Calculated properties

intermetallic La₂Ni₂In (P4/mbm, no. 127) (under +3% shear between [110] and [001]) was studied in DFT (r2SCAN), where its D(E) averaged from about 0.2 eV below to about 0.2 eV above EF equals 0.664 states/eV per atom, its strain-induced change in total energy equals 2.337 meV atom⁻¹ and its τ_shear equals 1.107 GPa.
A sheet of MoWS4 (+1.5% uniaxial strain in its plane, at right angles to a shortest lattice vector) was studied in PET-OMAD-S+D3(BJ) (machine-learned potential), where its strain-induced change in total energy equals 2.358 meV atom⁻¹ and its 2D uniaxial stress σ (positive in tension) equals 1.788 N/m.
Within DFT (LDA), Ga₂AlP₂Sb (Imm2, no. 44) is found to have a volume per atom of 22 Å³/atom.
the indium aluminum antimonide In₂AlSb₃ (Cm, no. 8) (ordering with Cm symmetry, 44% of pairs unlike) was studied in rev-vdW-DF2, where its volume per atom equals 34 Å³/atom.
Within DFT-PBE, MoTeO₆ (Pmn2₁, no. 31) (ε_biax = +1% in the (010) plane) (remark: doubtful) is found to have a D(E) averaged from about 0.4 eV below to about 0.4 eV above EF of 0.195 states/eV per atom.
Within DFT-PBE, Cu4In3Sn (Pmm2) (-2.4% uniaxial strain along [001]) (remark: doubtful) is found to have a strain-induced change in total energy of 3.452 meV atom⁻¹.
the manganese cobalt boride MnCoB₂ (P2₁/m, no. 11) was studied in DFT-PBEsol, where its volume per atom equals 8 Å³/atom.
Pb₅SSeTe₃ (I4mm, no. 107) (uniaxial [001] strain of -1.6%) was studied in GFN1-xTB (tight binding), where its volume per atom equals 28 Å³/atom.
Within MACE-MPA-0 (machine-learned potential), the tin zinc oxide Sn₂ZnO₃ (Immm, no. 71) (remark: without LO-TO splitting) is found to have a highest Γ-point phonon frequency of 461 1/cm.
AgBiTeCl2 (Cmcm) was studied in HSE06@PBE, where its calculated Eg^dir equals 2.616 eV.
elpasolite Rb₂KCrF₆ was studied in DFT-PBEsol, where its theoretical density equals 3.679 g/cm³, its nearest-neighbor distance averaged over all atoms equals 2.209 Å, its unit cell dimension a equals 8.789 Å and its mean distance between the chromium site and the 6 closest atoms equals 1.909 Å. When it is measured, a = 8.817 Å (diffraction).
double perovskite barium magnesium tungstate (Fm3̄m, no. 225) (uniaxial [001] strain of -4.5%) was studied in DFT-PBE, where its calculated Eg^dir equals 2.959 eV.
monoclinic zirconia (P2₁/c, no. 14) (uniaxial [001] strain of +1%) was studied in DFT-PBEsol, where its maximum first-shell Zr–neighbour separation r_max equals 2.263 Å and its mean transverse normal strain equals -0.218 %.
Within HSE06@PBE, the lithium tantalum niobium oxide Li₂TaNbO₆ (C2, no. 5) ((001) plane strained biaxially by -2.25%, remaining dimensions unchanged) is found to have a calculated energy band gap of 5.5 eV.
the manganese gold antimonide MnAuSb (P4/nmm, no. 129) was studied in DFT (LDA), where its D(E) averaged from about 0.4 eV below to about 0.4 eV above EF equals 0.615 states/eV per atom and its maximum spin magnetic moment on a single atom equals 2.783 μB. In experiments on MnAuSb (F-43m), the ordered moment is 4.2 μB (for Mn).
the barium strontium hafnium oxide BaSrHf₂O₆ (P4/mmm, no. 123) (under +2.4% shear between [110] and [001]) was studied in SCAN, where its calculated Eg^dir equals 4.298 eV.
Within MACE-MPA-0 (machine-learned potential), intermetallic Ca₂NdIn (Fm3̄m, no. 225) is found to have a formation energy from the elements of -0.1 eV per atom.
Y2GeSiO7 (C2/m) (-3% uniaxial strain along [100]) was studied in HSE06@PBE, where its calculated energy band gap equals 6.3 eV.
Within hybrid DFT (HSE06), α-silver orthovanadate (ε_biax = -1.5% in the (001) plane) is found to have a calculated energy band gap of 2.1 eV.
Within DFT-PBE, nickel monosilicide (P6₃/mmc, no. 194) is found to have a D(E) averaged from about 0.2 eV below to about 0.2 eV above EF of 0.445 states/eV per atom, a ⟨vF⟩ of 6.940 10⁵ m/s and a relative total energy (Pnma phase taken as zero) of 98.42 meV atom⁻¹.
Within DFT (LDA), AsTaF₈ (Cmmm, no. 65) is found to have a calculated Eg^dir of 2.756 eV.
Within DFT-PBEsol, Pr2CoTiO6 (Fm-3m) is found to have a density of states at the Fermi level of 2.008 states/eV per atom, a spin polarisation of the electronic states near the Fermi level of 99.96 % and a maximum spin magnetic moment on a single atom of 2.114 μB.
KH₂PO₃Te (Cm, no. 8) was studied in DFT (LDA), where its volume per atom equals 15 Å³/atom.
intermetallic CoNiCu (I4mm, no. 107) was studied in DFT-PBEsol, where its formation energy from the elements equals 0.1 eV per atom.
Ti₃MoSi₃Ge (Pm, no. 6) (ε_biax = +2% in the (001) plane) was studied in PET-MAD-S 1.6 (machine-learned potential), where its volume per atom equals 16 Å³/atom.
Within r2SCAN+D3(BJ), ZrNBr (Pmmn) is found to have a maximum first-shell Zr–neighbour separation r_max of 2.148 Å.
Within PW91, Y4Pd4AlBi (P4/m) is found to have a D(E) averaged from about 0.2 eV below to about 0.2 eV above EF of 0.570 states/eV per atom.
Within PET-OMat-S (machine-learned potential), C15 CaPt₂ is found to have a bulk elastic modulus of 126 GPa.
Within SevenNet-0+D3(BJ) (machine-learned potential), MoSSe (P6̄m2, no. 187) ((0001) plane strained biaxially by +1.5%, remaining dimensions unchanged) (remark: without LO-TO splitting) is found to have a highest Γ-point phonon frequency of 438 1/cm. In experiments on MoSSe (Janus 2H-type monolayer, P3m1), the highest zone-centre phonon is 444 cm⁻¹ (monolayer, 10 K, Raman).
NaSb₃O₉ (P6/mmm, no. 191) (ε_biax = +2% in the (0001) plane) was studied in DFT-PBEsol (remark: doubtful), where its D(E) averaged from about 0.4 eV below to about 0.4 eV above EF equals 0.529 states/eV per atom.
Within WC, Sr2ZrTiO6 (I4/m) is found to have a calculated energy band gap of 2.6 eV.
A sheet of LuTaS2Se2 (+1% biaxial strain in its plane) was studied in SevenNet-0 (machine-learned potential), where its strain-induced change in total energy equals 1.487 meV atom⁻¹ and its average in-plane stress σ2D (+ tensile, − compressive) equals 0.569 N/m.